Simulation summary

1. half-Heusler HfCoSb: HSE06 computed minimum vertical gap between the valence and conduction bands 2.52 eV
2. Ba6Ge25 clathrate: RPBE formation energy -0.27 eV per atom
3. orthorhombic chromium(III) oxychloride (space group #59): vdW-DF2, Reuss's bound, as under hydrostatic pressure compression modulus 28 GPa; vs lab value: bulk modulus 29 GPa (orthorhombic FeOCl-type layered ambient phase, single crystal, single-crystal x-ray diffraction in diamond anvil cell)
4. mixed-valence perovskite CsAuBr3: optB86b-vdW volume per atom 33.5 Å^3/atom
5. β-sodium tetrahydroborate (space group #137): rev-vdW-DF2 computed minimum vertical gap between the valence and conduction bands 6.31 eV
6. alpha-K2Hg3Sn2S8, at the r2SCAN+rVV10 geometry: LC-ωPBE computed E_g 6.91 eV; vs lab value: band gap 2.4 eV (α, orthorhombic)
7. phenacite (beryllium silicate): optB88-vdW length of lattice vector a 12.539 angstrom, cell parameter along the c axis 8.299 angstrom; vs lab value: a = 12.438, c = 8.231 Å (phenakite)
8. D023 hafnium trialuminide: vdW-DF-cx formation energy -0.41 eV per atom; vs lab value: formation enthalpy -148 kJ/mol, or -0.3835 eV/atom (powder, 300 K, high-temperature direct drop calorimetry)